Computed values

Sn3Ge8Pb (space group P3m1) / MACE-MPA-0 (machine-learned potential) / C44 22.31 GPa / Poisson's ratio (Hill) 0.301 / vL (polycrystal) 3.895 km/s / S-wave velocity of the polycrystalline material 2.078 km/s / Debye temperature (elastic) 228.6 K
chalcopyrite silver indium telluride / DFT-HSE06 (remark: without LO-TO splitting) / highest-frequency Γ mode without LO–TO splitting 165 1/cm; vs expt.: highest zone-centre phonon 168 cm⁻¹ (far-infrared reflectivity)
Sn6S5Se (space group C2/m), keeping the Pb6S5Se lattice / SevenNet-l3i5 (machine-learned potential) (remark: doubtful: the cells may differ in a second way, such as a distortion that only some of them made, so their differences needn't come from the stated change; without LO-TO splitting) / highest-frequency Γ mode without LO–TO splitting 203 1/cm
LiYS2 (space group R-3m) / DFT (LDA) / atomic volume 19.0 Å3/atom
Mg2YSi2 (space group I4/mmm) / PET-MAD-S 1.6 (machine-learned potential) / atomic volume 20.2 Å3/atom
Sn2Ge3Se2Te3 (space group Cm) / DFT-r2SCAN / ΔHf -0.15 eV per atom
L12 CrNi3, uniaxial [001] strain of +1% / LAK / density of states within about 0.2 eV of the Fermi energy 0.982 states/eV per atom / mean magnitude of the group velocity on the Fermi surface 2.296 10⁵ m/s / spin polarization around the Fermi energy 51.19 % / highest spin moment of any atom 2.770 Bohr magnetons
Ba2SrCaS4 (space group P2/m) / PET-MAD-S 1.6+D3(BJ) (machine-learned potential) / lowest zone-centre optic mode frequency (negative when imaginary) 73.48 1/cm / orientation-averaged phonon thermal conductivity at 300 K 4.717 W/(m K) / average lattice thermal conductivity of the isotopically pure crystal at 300 K 4.744 W/(m K)
Sc2InN (space group R-3m) / TM / ΔHf -1.25 eV per atom
SrHgIn2Ge (space group I4mm) / DFT-HSE06 / atomic volume 26.9 Å3/atom
Hf3MoC4 (space group Cmmm) / SOGGA / density of states within about 0.2 eV of the Fermi energy 0.358 states/eV per atom
La4S2TeSeH4 (space group C2/m) / DFT-r2SCAN / lowest zone-centre optic mode frequency (negative when imaginary) 81.98 1/cm / orientationally averaged electronic relative permittivity εr,∞ 7.321 / directionally averaged long-wavelength refractive index 2.706
D019 Fe3Ga / optB86b-vdW / magnetic moment 1.57 μB per atom
ZnGaAlSeS2Te (space group P1) / r²SCAN+SOC (remark: doubtful) / effective mass of electrons 0.23 m_0
RbKPdBr4 (space group Pmmm) / DFT (LDA) / atomic volume 31.7 Å3/atom
BeZnSnSiP4 (space group I-4) / GLLB-SC / directionally averaged hole effective mass (harmonic mean) 0.271 m_0